Calculated properties

monoclinic C8H8As2Se2 (space group C2/c), at 3 GPa | rVV10 (remark: doubtful: the gap is so narrow that the bands may be crossed or inverted) | calculated bandgap energy: 0.13 eV
rhombohedral VCo3Ge3Si (space group R3) | PET-OMat-S (machine-learned potential) | min. optical phonon freq. at Γ (imag. as negative): 111.2 1/cm
orthorhombic sodium copper selenide (NaCuSe) (space group Cmme) | AM05 | calculated bandgap energy: 1.75 eV
cubic neptunium nitride (NpN2) (space group Fm-3m) | DFT-LDA | volume: 11.3 A^3/atom [measured: volume 12.57 Å³/atom (298 K, diffraction)]
monoclinic calcium aluminum phosphide (Ca3Al2P4) (space group C2/c) | rMS-RPBEl | volume: 23.0 A^3/atom
orthorhombic bismuth oxyselenide (space group Immm), same cell size and shape as Bi2O2S | DFT (PBEsol) | strong-absorption onset (α = 10 μm⁻¹): 1.801 eV | reflectance at 589 nm: 42.20 % | refractive index n (λ = 589 nm): 4.538 | Im(ñ) at 589 nm: 0.857 | refractive index n (λ = 193 nm): 1.144 | Im(ñ) at 193 nm: 2.099
trigonal ordered GaTe0.5Se0.5 (space group P3m1) | rev-vdW-DF2 (remark: doubtful: the gap is so narrow that the bands may be inverted) | directional harmonic mean hole mass ⟨1/m_h*⟩⁻¹: 0.093 m_0
In3TeSeS2 (space group P1) | DFT (PBEsol) | mean density of states in a window of roughly ±0.4 eV centred on E_F: 0.222 states/eV per atom | energy per atom referenced to the P-1-ordered phase with 80% unlike pairs: 1.542 meV per atom
Mn6ZnGeN2 (space group P4/mmm) | MACE-MPA-0 (machine-learned potential) | G_H: 69.43 GPa | Hill-averaged Young's modulus: 175.9 GPa | c11: 221.5 GPa | c12: 70.81 GPa | c13: 77.36 GPa | c33: 236.6 GPa
rhombohedral calcium hafnate (space group R-3) | DFT-LDA | volume: 12.9 A^3/atom
trigonal In2AlP2As (space group P3m1) | DFT (PBEsol) | median optical excitation energy: 3.972 eV
Ne (space group Im-3m) | rVV10 (remark: doubtful: two programs disagree under rVV10) | directional harmonic mean hole mass ⟨1/m_h*⟩⁻¹: 5.092 m_0